First-principles data

formula; symmetry; case; theory; remark; result; expt.
Al₆Cu₃Ir(112̄0) slab; No. 156; 4.1 Å film; HSE; -; electronic DOS in a window of about ±0.2 eV centered on the Fermi energy 0.378 states/eV per atom; -
β-GaSe; P63/mmc; -; HSE06+D3(BJ); -; "calculated largest spacing between adjacent energy levels near the Fermi level 1.867 eV; calculated energy gap between occupied and unoccupied states 1.867 eV"; band gap 1.92 eV (powder, diffuse reflectance)
SbSe; No. 12; 2D sheet, 1 layer; r2SCAN+D3(BJ); -; cleavage energy 0.38 J m-2; -
Ta₂Ti₂Ge₃Si₅; No. 5; -; HSE; -; electronic DOS in a window of about ±0.4 eV centered on the Fermi energy 0.248 states/eV per atom; -
Er₂Mg; No. 139; -; HISS; -; calculated band gap Eg 0.00 eV; -
TaNi9Sb2; P4/mmm; neutral Ni vacancy (site 1 of 4), 48-atom cell; r²SCAN; -; electronic DOS in a window of about ±0.4 eV centered on the Fermi energy 0.647 states/eV per atom; -
tribarium tungstate; No. 148; -; r²SCAN; -; electron band mass 1.04 m0; -
CoIr₂Ru(100) slab; No. 139; 7.5 Å film; GGA-PBEsol; doubtful; electronic DOS in a window of about ±0.2 eV centered on the Fermi energy 1.567 states/eV per atom; -
Ta₃Ti₃GeSi₂; No. 189; -; r2SCAN+SOC; -; electronic DOS in a window of about ±0.4 eV centered on the Fermi energy 0.733 states/eV per atom; -
gamma-molybdenum monocarbide; -; substitutional antimony impurity at the molybdenum site, 1 in 18; r²SCAN; -; electronic DOS in a window of about ±0.4 eV centered on the Fermi energy 0.263 states/eV per atom; -
Mg6RhBi2; P-62m; (10-10) surface, 14.0 Å film; r2SCAN+SOC; -; electronic DOS in a window of about ±0.2 eV centered on the Fermi energy 0.222 states/eV per atom; -
GaCoRuGe(110) slab; No. 216; 4.2 Å film; r2SCAN+rVV10; doubtful; net spin moment 0.36 μB per atom; -
NbMnAs; P-62m; (10-10) surface, 22.3 Å film; HSE12s; "not the ground state; doubtful: it includes the strain energy of another functional's geometry"; E_surf 1.36 J m-2; -
KGeO₆I(112̄0) slab; No. 149; 10.1 Å film; HSE; -; EA 4.80 eV; -
SnPb₄Se₂Te₃(010) slab; No. 8; 4.4 Å film; PET-OMAD-S (machine-learned potential); -; E_surf 0.24 J m-2; -
Zn₃Sr₂O₅; No. 71; neutral vacant oxygen site (site 3 of 3), 50-atom cell, from the pure elements; r²SCAN; -; formation energy E_f 4.34 eV; -
Au6Cu; I4/mmm; -; PET-OMat-S (machine-learned potential); -; "Poisson's ratio (Hill) 0.464; longitudinal sound speed in the polycrystalline material 2.904 km s⁻¹; shear sound speed (polycrystalline) 0.752 km s⁻¹; elastic Debye temperature θD 99.30 K"; -
AlInSe₂; No. 12; -; r²SCAN; -; mean separation ⟨d⟩ between selenium and its 2 closest neighbors 2.384 Å; -
Bi₃SbSe₈; No. 1; -; r2SCANh; -; calculated band gap Eg 1.24 eV; -
NbCrBa₂O₆; No. 225; -; PBEsol+U; not the ground state; max. atomic spin moment ms 2.517 μB; -
Mn3FeNi2; P4/mmm; (110) surface, 4.0 Å film; r²SCAN; -; "electronic DOS in a window of about ±0.2 eV centered on the Fermi energy 0.559 states/eV per atom; spin polarisation in the vicinity of the Fermi level -34.19 %; max. atomic spin moment ms 3.963 μB"; -
1T-titanium(IV) selenide; -; substitutional magnesium impurity at the titanium site, 1 in 9; rVV10; -; substitution energy 1.68 eV; -
Ru₂Te₃; No. 148; -; HISS; -; cell volume per atom 22.5 A^3/atom; -
NbHf₃N₄; No. 166; -; PET-OMat-S (machine-learned potential); -; lowest optical phonon frequency at Γ (imaginary shown as negative) 88.57 cm^-1; -
Sn5Te6; C2/m; (110) surface, 18.6 Å film; HSE; -; electronic DOS in a window of about ±0.2 eV centered on the Fermi energy 0.444 states/eV per atom; -
B₄P₃N; No. 44; -; GFN1-xTB (tight binding); -; calculated band gap Eg 0.75 eV; -
Zn₂Pd₉W; No. 123; -; HSE; -; bulk elastic modulus 172 GPa; -
NbCs₂SeCl₅; No. 107; -; DFT-LDA; -; hole effective mass (harmonic mean over directions) 1.779 m0; -
ZrTiNbN3; I4mm; (110) surface, 8.8 Å film; r²SCAN; -; electron work function 2.59 eV; -
LiH₂N; No. 15; 2D sheet, 3 layers; HISS; -; ionization energy 5.72 eV; -
Rh₂Ge; -; thin (100)-oriented layer, about 11 Å thick, with Au for the outermost Rh; GGA-PBEsol; -; electron work function 4.62 eV; -
MgCd2ZnTe3S; Cm; -; SCAN+rVV10; -; "hole effective mass (harmonic mean over directions) 0.289 m0; ΔE_mix vs. P4̄2m MgCd₂ZnTe₄ and P4̄2m MgCd₂ZnS₄ 30.19 meV atom⁻¹"; -